Computed values

Experiment gives Fe3Sn (P63/mmc) a net moment of 1.7 μB/atom (at 2 K, by SQUID magnetometry, on a single crystal). At the MS2 level, Fe3Sn [No. 225] shows a magnetic moment of 1.67 μB per atom.
According to DFT (r2SCAN), ordered Hf1.5Ti0.5NbN3 [No. 164] (+0.75% biaxial strain parallel to (0001)) has a (0001) out-of-plane strain of -0.682 %.
According to DFT (LDA), MgCdZnS3 [No. 156] has an electron band mass of 0.23 mₑ.
At the HSE06@PBE level, α-Ge3N4 shows a computed Eg of 3.68 eV.
According to DFT-PBEsol, Pb2TiTaO6 [P4/mmm] (-0.5% uniaxial strain along [100]) has a computed Eg of 0.00 eV.
According to DFT-PBEsol, Sr2SbF [No. 123] has a cell volume per atom of 28.5 Å3/atom.
According to DFT-PBEsol, Hf3Ta5N8 [No. 25] has a ΔEf of -1.47 eV atom⁻¹.
At the HSEsol level, a two-dimensional (2D) nanosheet of GeSb2S4 shows a computed minimum direct band gap of 0.625 eV.
According to PW91, K2Cd3Ga3 [No. 160] has a cell volume per atom of 25.8 Å3/atom.
According to DFT-PBEsol, VNbO4 [No. 65] ((010) biaxial strain, ε∥ = +2%, ε⊥ = 0) has a D(E) averaged from about 0.2 eV below to about 0.2 eV above EF of 0.585 states/eV per atom, a degree of spin polarisation around EF of 84.84 %, a maximum local spin moment of 1.569 Bohr magnetons, a ΔE vs. the undeformed cell of 14.79 meV atom⁻¹ and a ⟨σ∥⟩ (tension positive) of 10.91 GPa.
When unstrained CuCrO2 (R-3m) is measured, the band gap is 3.2 eV. According to DFT-PBEsol, CuCrO2 [No. 12] (at the lattice parameters of PdCrO2) has a computed Eg of 0.95 eV.
According to DFT-PBE, SrCaMoWO8 [I-4] (remark: doubtful) has an electron band mass of 3.07 mₑ.
At the DFT (LDA) level, CuO [No. 131] (+0.5% biaxial strain parallel to (001)) shows a lowest ω_opt(Γ) (< 0 if imaginary) of 180.8 1/cm.
According to Tersoff (force field), Ge5Si9 [No. 160] (-3% biaxial strain parallel to (0001)) has a ΔE vs. the undeformed cell of 25.08 meV atom⁻¹ and a ⟨σ∥⟩ (tension positive) of -6.624 GPa.
According to DFT (LDA), ordered Hg0.5Zn0.5S [No. 156] (+3% biaxial strain parallel to (11-20)) has a cell volume per atom of 22.2 Å3/atom.
According to DFT-PBE, Cu2InAlO4 [P-3m1] has a modulus of rigidity (Hill average) of 46.38 GPa, a Young's modulus E in the Hill approximation of 125.1 GPa, an elastic modulus C11 of 183.9 GPa, an elastic modulus C12 of 80.93 GPa and an elastic modulus C13 of 96.67 GPa.